Calculated properties

At the LAK level, tetragonal AuFe2CrN (space group P4/mmm) shows a density of states within about 0.2 eV of the Fermi energy of 0.688 states/eV per atom, a spin polarization near EF of -54.19 % and a largest atomic spin magnetic moment of 3.327 Bohr magnetons. According to PET-OMat-S (machine-learned potential), orthorhombic WSi2 (space group Pnma) (ε_biax = -1.6% in the (001) plane) has a mean atomic volume of 14.0 Å^3/atom. As measured, unstrained WSi2 (I4/mmm) has a volume of 13.48 Å³/atom (diffraction). According to PBEsol, Y2Se3 (space group R-3) has a reciprocal of the direction-averaged inverse hole effective mass of 0.426 m_0. According to PBEsol, orthorhombic Ta2NaCsO6 (space group Amm2) has a me* of 0.46 m_0. At the LDA level, orthorhombic PbNb5 (space group Cmmm) shows a density of states within about 0.2 eV of the Fermi energy of 0.864 states/eV per atom. According to PBEsol, rhombohedral Hg4Cd3S3Se4 (space group R3m) (lattice parameters set to Cd3Pb4S3Se4 values) has a theoretical electronic band gap of 0.00 eV. According to EAM (force field), tetragonal Pd7Fe (space group I4/mmm) has a mean atomic volume of 14.4 Å^3/atom. At the LAK level, rhombohedral CuLaO3 (+2% [11-20] uniaxial strain) shows a density of states within about 0.2 eV of the Fermi energy of 0.245 states/eV per atom. According to r2SCAN+rVV10, NbMoSeTe3 (space group P-6m2) has a mean atomic volume of 25.1 Å^3/atom. At the PBEsol level, Y4PtAl3 (space group Pmm2) shows a formation enthalpy of -0.62 eV per atom. At the v2-sregTM level, hexagonal AuSrAs (space group P-6m2) (ε_biax = +0.8% in the (0001) plane) shows a density of states within about 0.2 eV of the Fermi energy of 0.079 states/eV per atom. At the GAM level, cubic AgBC4N4 (space group P-43m) (ε_biax = +1.6% in the (001) plane) shows an onset of the high-absorption region (α ≥ 10/μm) of 4.725 eV, a 589 nm reflectivity of 6.246 %, a n at 589 nm of 1.666, a k (589 nm) of 0.000, a n at 193 nm of 2.013 and a k (193 nm) of 0.015. At the PBEsol level, hexagonal AlNi3U2 (space group P63/mmc) (+1.6% [11-20] uniaxial strain) shows an a-axis lattice constant of 5.144 angstrom, a cell parameter along the c axis of 7.592 angstrom, a ρ_calc of 12.83 g/cm^3, a mean nearest-neighbour distance of 2.505 angstrom, a minimum first-shell distance around U of 2.627 angstrom and a longest U bond length in the first coordination shell of 3.241 angstrom. At the HSE06+D3 level, triclinic C14H12Cl6Si2 (space group P-1) (ε_biax = +0.5% in the (001) plane) shows a theoretical minimum direct band gap of 5.260 eV. At the PBEsol+DMFT level, tetragonal AlCo4Ti3 (space group P4/mmm) shows a largest lasting magnetic moment of any d shell in the paramagnetic regime of 0.406 Bohr magnetons, a maximum instantaneous local moment of a d shell of 1.608 Bohr magnetons and an effective mass enhancement of 1.649. At the r2SCAN level, Cs2TeCl4I2 (space group I4/m) shows a bulk modulus B0 of 12 GPa. At the HSE06 level, cubic ZnNiAs (space group F-43m) shows a formation enthalpy of -0.30 eV per atom. At the PBEsol level, tetragonal Hf3Te (space group I-4) shows a density of states within about 0.4 eV of the Fermi energy of 0.675 states/eV per atom, an isotropic shear modulus μ (Hill approximation) of 44.33 GPa, an aggregate Young's modulus Y (VRH) of 118.8 GPa, an elastic tensor component C11 of 177.8 GPa, an elastic tensor component C12 of 115.0 GPa and an elastic tensor component C13 of 79.45 GPa. According to HSE06, monoclinic Zn2Al2Au2Sc3 (space group Cm) has a theoretical electronic band gap of 0.00 eV. According to LDA, tetragonal In5Pd (space group P4/mmm) (+0.75% [110] uniaxial strain) has a theoretical electronic band gap of 0.00 eV. According to PBEsol, tetragonal GaZnCuIr (space group I-4m2) (ε_biax = -1.2% in the (001) plane) has a mean atomic volume of 13.1 Å^3/atom. According to HSE06, cubic Al6Sr4O12Te (space group I-43m) has a mean atomic volume of 18.0 Å^3/atom. At the PBEsol level, orthorhombic Pt3IrW4 (space group Fmm2) shows a formation enthalpy of -0.29 eV per atom. According to PBEsol, tetragonal SnIn4Ni3 (space group P4mm) (+0.75% [110] uniaxial strain) has a theoretical electronic band gap of 0.00 eV. At the SCAN+rVV10 level, tetragonal Sc2Sr2O5 (space group P4/mmm) (-2% [100] uniaxial strain) shows an energy relative to the unstrained structure of 0.643 meV/atom and a uniaxial stress (tension positive) of -0.747 GPa. At the r2SCAN level, monoclinic TiSc3N4 (space group P2/c) (lattice parameters set to Sc3CrN4 values) shows a mean nearest-neighbour distance of 2.172 angstrom and a mean Ti-site bond distance (CN = 6) of 2.154 angstrom. At the EV93 level, Au2HgSiSeTe3 (space group P1) shows a reciprocal of the direction-averaged inverse hole effective mass of 0.458 m_0. At the PET-OMat-S (machine-learned potential) level, BaSrRhSi (space group R3m) shows a softest optical mode frequency at q = 0 (negative if unstable) of 51.68 cm^-1. At the PBEsol level, triclinic ZnMg3Ge2Si2O12 (space group P1) shows a reciprocal of the direction-averaged inverse hole effective mass of 2.389 m_0. According to PBEsol, WMoGeSi3 (space group P4mm) has a density of states within about 0.2 eV of the Fermi energy of 0.104 states/eV per atom. According to PBEsol, tetragonal AlFe2Mn (space group P4/mmm) has a softest optical mode frequency at q = 0 (negative if unstable) of 232.1 cm^-1. According to r2SCAN, Ga5N3P2 (space group R3m) (-1.5% biaxial strain in the (0001) plane) has a strain component in the direction normal to (0001) of 0.677 %.